DFT results

Calculations on FePdOCl3 [P2_1/m] (transition: Néel) with r2SCAN+U+rVV10 fit to orders, mean field yield a MFA antiferromagnetic transition temperature T_N by energy-mapping analysis of 423 K.

Calculations on Mo3C2 [Cmcm] with r²SCAN yield a formation energy from the elements of -0.03 eV/atom. In the lab, Mo3C2 (phase not stated) shows a formation enthalpy of -64 kJ/mol.

With PBE, we obtain for Na2PdPb [F-43m] a mean atomic volume of 22.1 Å³ per atom.

Calculations on Al3PSe3 [Pm] with r²SCAN yield a r2SCAN electronic dielectric constant of 5.94.

With r²SCAN, we obtain for Li3Rh3In2 [I-42d] (spin polarisation off) a mean atomic volume of 15.0 Å³ per atom.

With r2SCAN+rVV10, we obtain for TlErS2 [R-3m] (remark: 4f moments left out) a net magnetic moment μ of 0.00 μ_B/atom.

Calculations on Cu3Zn2In3S8 [P-4] with r²SCAN yield a formation energy from the elements of -0.73 eV/atom.

With r²SCAN, we obtain for Li5ON [R-3m] a mean atomic volume of 8.3 Å³ per atom.

With r²SCAN, we obtain for Cs2NiIrO6 [P-3m1] a net magnetic moment μ of 0.00 μ_B/atom.

Calculations on Na2AlF5 [P4/mmm] with r2SCAN+rVV10 yield a calculated band-gap energy of 6.85 eV.

With r²SCAN, we obtain for tricesium hexafluoroaluminate (Cs3AlF6) [R-3] a mean atomic volume of 19.9 Å³ per atom. Experimentally, Cs3AlF6 (Fm-3m) has a volume of 20.26 Å³/atom (diffraction).

With r2SCANh, we obtain for Na2Zn2AsP [P4mm] a mean atomic volume of 19.4 Å³ per atom.